Calculated properties

According to HISS, NiAs-type ScTe (space group P63/mmc) (-2% uniaxial strain along [1-100]) (remark: doubtful) has an energy relative to the unstrained cell of 2.361 meV/atom. At the DFT-HSE06 level, C49 TiSi₂ (remark: without LO-TO splitting) shows a highest zone-center phonon of 476 cm⁻¹. According to SOGGA11, FePt5 (space group Cmmm) has a volume of 14.9 Å³ per atom. According to r²SCAN+D4, hexagonal Be₃N₂ has a volume of 6.7 Å³ per atom. Experiment gives Be3N2 (Ia-3) a volume of 6.75 Å³/atom (diffraction). According to optB88-vdW, ordered Cs₀.₇₅Rb₁.₂₅S (space group Pm) has a formation energy of -1.22 eV per atom. At the PET-OMat-S (machine-learned potential) level, Bi₂O₂Se (space group I4/mmm) ([100] axis strained uniaxially by -1%) shows a mean lattice thermal conductivity at 300 K of 1.752 W/(m K), a lattice thermal conductivity across the c axis at 300 K of 2.164 W/(m K), a lattice thermal conductivity along the c axis at 300 K of 0.928 W/(m K) and a mean lattice thermal conductivity at 300 K with a single isotope of each element of 1.758 W/(m K). Measurements on unstrained Bi2O2Se (I4/mmm) find a thermal conductivity of 1 W/(m K) (polycrystal, 295 K, measured total). Measurements on unstrained Bi2O2Se (I4/mmm) find a thermal conductivity of 1.74 W/(m K) (single crystal, in the basal plane, 300 K, frequency-domain thermoreflectance) and a thermal conductivity of 0.92 W/(m K) (single crystal, along c, 300 K, frequency-domain thermoreflectance). According to DFT-PBEsol, ordered Hf₀.₅Zr₀.₅O₂ (space group I-4m2) ((001) in-plane biaxial strain of +1.5%) (remark: without LO-TO splitting) has a highest zone-center phonon of 600 cm⁻¹. At the MS1 level, Al₅As₃Se₃ (space group Pmm2) shows a volume of 24.5 Å³ per atom. At the MS2 level, RbYSeTe (space group R3m) (remark: doubtful: it includes the strain energy of another functional's geometry) shows a formation energy of -1.68 eV per atom. According to HSEsol, CdPbSe₂ (space group P4/mmm) has a computed band gap of 0.00 eV. According to optB88-vdW, Li₄CaAs₂ (space group R-3m) has a volume of 18.1 Å³ per atom. According to PET-OMat-S+D3(BJ) (machine-learned potential), Cd6Zn2Se5Te3 (space group P3m1) has an elastic constant C44 of 12.42 GPa, a Poisson's ratio (Hill average) of 0.360, a longitudinal speed of sound in a polycrystal of 3.443 km/s, a transverse speed of sound in a polycrystal of 1.611 km/s and an elastic Debye temperature of 175.1 K.